crystal & space group & case & method & remark & result & experiment \\
\hline
Sn$_{6}$S$_{3}$Se$_{2}$Te & P4/mmm & - & PET-MAD-S 1.6 (machine-learned potential) & without LO-TO splitting & highest zone-center phonon 184 cm⁻¹ & - \\
GaAlAs$_{2}$ & P-4m2 & - & DFT (PBEsol) & - & shear modulus (Hill average) 41.26 GPa; Young's modulus (Hill average) 103.7 GPa & - \\
CdSiN$_{2}$ & R3m & - & MACE-MPA-0+D3(BJ) (machine-learned potential) & - & formation energy -0.27 eV per atom & - \\
PtPd$_{2}$NiSi$_{4}$ & Pm & - & PET-OMat-S (machine-learned potential) & without LO-TO splitting & highest zone-center phonon 404 cm⁻¹ & - \\
SnSi4C5 & Cm & +1% uniaxial strain along [010], other dimensions held & GFN1-xTB (tight binding) & doubtful & hole mass (harmonic mean over directions) 0.808 m_e & - \\
Sc$_{2}$GeSiO$_{7}$ & Cm & keeping the In$_{2}$GeSiO$_{7}$ lattice & DFT (PBEsol) & - & theoretical smallest direct gap 4.333 eV & - \\
CuAlSiSe$_{4}$ & I-4 & -3% isotropic strain within the (001) plane & DFT-LDA & - & theoretical smallest direct gap 1.812 eV & - \\
bcc Ni & - & - & DFT (PBE) & - & density 8.881 g/cm³; mean distance to the nearest neighbour 2.425 Å; lattice constant a 2.800 Å; shortest distance from Ni to another atom 2.425 Å & Ni (Fm-3m): density 8.91 g/cm³ (300 K, bulk); Ni (bcc, Im-3m): a = 2.82 Å (film, for GaAs(001), epitaxial on GaAs(001), grown at 170 K) \\
trigonal Te & - & - & PBE+D3(BJ) & - & volume 32.1 Å³ per atom & volume 33.77 Å³/atom (diffraction) \\
CoPd2Ni3 & C2 & - & EAM (force field) & without LO-TO splitting & highest zone-center phonon 267 cm⁻¹ & - \\
gamma-Zn$_{3}$P$_{2}$O$_{8}$ & P2$_{1}$/c & - & HSE06@PBE & - & theoretical smallest direct gap 5.787 eV & - \\
MnCo3PbSn3 & R3 & - & MACE-MPA-0 (machine-learned potential) & - & bulk modulus 100 GPa & - \\
SnGe7Si2 & R3m & +2.25% biaxial strain in the (0001) plane & vdW-DF & doubtful & density of states within about 0.2 eV of the Fermi level 0.032 states/eV per atom & - \\
MnCoFe$_{6}$ & Pmm2 & - & DFT (PBEsol) & - & longest distance from Mn to its first shell of neighbours 2.452 Å & - \\
Ti$_{2}$CN & P4/mmm & +1% isotropic strain within the (001) plane & GFN1-xTB (tight binding) & - & volume 9.6 Å³ per atom & - \\
Ni2PtPd & C2/m & -3% biaxial strain in the (001) plane, other dimensions held & SevenNet-0 (machine-learned potential) & - & energy relative to the unstrained cell 39.53 meV/atom; mean in-plane stress, positive in tension -17.09 GPa & - \\
HfZrO$_{3}$Te & Pmm2 & - & DFT (PBEsol) & - & lowest optical phonon at the zone centre (negative if imaginary) 42.21 cm⁻¹; mean electronic relative permittivity 10.39; long-wavelength refractive index (mean over directions) 3.223 & - \\
PtCoSi & F-43m & - & DFT (PBEsol) & - & lattice constant a 5.450 Å; density 11.58 g/cm³; mean distance to the nearest neighbour 2.360 Å & - \\
vacancy-ordered double perovskite K$_{2}$PtBr$_{6}$ & Fm-3m & pressure: 2 GPa & r2SCAN meta-GGA & - & electron effective mass 0.39 electron masses & - \\
HfSiC2 & P63mc & -0.8% biaxial strain in the (0001) plane & DFT (PBE) & - & energy relative to the unstrained cell 2.110 meV/atom; mean in-plane stress, positive in tension -2.702 GPa & - \\
PtPdSe$_{4}$ & P2$_{1}$/c & ε_[001] = +1%, uniaxial & rev-vdW-DF2 & - & longest distance from Pt to its first shell of neighbours 2.468 Å; mean transverse strain -0.388 % & - \\
thortveitite-type Cd$_{2}$V$_{2}$O$_{7}$ & - & - & PET-MAD-S 1.6 (machine-learned potential) & - & shear modulus (Hill average) 29.32 GPa; Young's modulus (Hill average) 79.68 GPa; Poisson's ratio (Hill average) 0.359; longitudinal speed of sound in a polycrystal 5.318 km/s; transverse speed of sound in a polycrystal 2.494 km/s; elastic Debye temperature 346.4 K & - \\
SrTi$_{2}$SnO$_{6}$ & P4/mmm & - & DFT (PBEsol) & - & elastic constant C33 333.5 GPa; elastic constant C44 100.4 GPa & - \\
Ti$_{3}$B$_{2}$Si & P6$_{3}$/mmc & keeping the Ti$_{3}$C$_{2}$Si lattice & DFT (PBEsol) & - & density of states within about 0.4 eV of the Fermi level 0.530 states/eV per atom & - \\
Pb$_{3}$SnTi$_{2}$O$_{9}$ & P4/mmm & - & DFT (PBEsol) & - & volume 12.5 Å³ per atom & - \\
InGaAlN3 & Cmc21 & - & DFT (PBE) & - & electron effective mass 0.18 electron masses & - \\
CdP$_{4}$ & P2$_{1}$/c & - & SevenNet-l3i5 (machine-learned potential) & - & volume 21.0 Å³ per atom & volume 20.67 Å³/atom (diffraction) \\
Cd3Cu5O8 & Imm2 & - & DFT-LDA & - & density of states within about 0.4 eV of the Fermi level 0.391 states/eV per atom; largest spin moment on one atom 0.001 μB & - \\
NaBiTe$_{2}$ & I4$_{1}$/amd & - & DFT (PBEsol) & - & volume 31.5 Å³ per atom & - \\
Na2SeO & P-6m2 & at 5 GPa & DFT (PBE) & - & lattice constant a 4.134 Å; lattice constant c 9.289 Å; density 3.405 g/cm³; mean distance to the nearest neighbour 2.316 Å & - \\
Y$_{2}$O$_{3}$ & R-3c & -1.5% isotropic strain within the (0001) plane & HSE06@PBE & - & theoretical band gap 6.29 eV & unstrained Y2O3 (Ia-3): band gap 5.6 eV (approximate value) \\
NbMoCN & R3m & - & DFT (PBE) & - & density of states within about 0.2 eV of the Fermi level 0.396 states/eV per atom; mean Fermi velocity 5.196 10⁵ m/s & - \\